Calculated properties

With PET-OMat-S (machine-learned potential), we obtain for ordered HgS0.5Se0.5 [#8] a bulk modulus of 45 GPa.
In experiments on LaGaO3 (Pnma), the bulk modulus is 165 GPa (second-order Birch-Murnaghan fit to published V-P data). Calculations on LaGaO3 [#74] with PBEsol yield a bulk modulus of 179 GPa.
In the lab, Sb2S3 (Pnma) shows a bulk modulus of 26.9 GPa. With rev-vdW-DF2, we obtain for Sb2S3 [#166] a bulk modulus of 41 GPa.
With PBE, we obtain for Sc2InN3 [#139] a bulk modulus of 183 GPa.
With PET-OMat-S (machine-learned potential), we obtain for Ru2PtNi [P3m1] a bulk modulus of 249 GPa.
Calculations on YCd4SbO4 [#123] (in the unit cell of YCd4AsO4) with PBE yield a bulk modulus of 99 GPa.
Calculations on hexagonal Na3Sb [#194] with LDA yield a bulk modulus of 23 GPa.
Calculations on Hf3Ge3Si6N16 [P1] with PET-OMat-S+D3(BJ) (machine-learned potential) yield a bulk modulus of 157 GPa.
Calculations on PbBi6Se10 [#166] with PET-OMat-S+D3(BJ) (machine-learned potential) yield a bulk modulus of 40 GPa.
Calculations on BaLi2 [P6/mmm] with PET-OMat-S (machine-learned potential) yield a bulk modulus of 9 GPa.
With MACE-MPA-0+D3(BJ) (machine-learned potential), we obtain for ordered W0.5Mo0.5Te2 [#187] a bulk modulus of 47 GPa.
Calculations on Pd3Rh3SbBi5 [Cm] with MACE-MPA-0 (machine-learned potential) yield a bulk modulus of 96 GPa.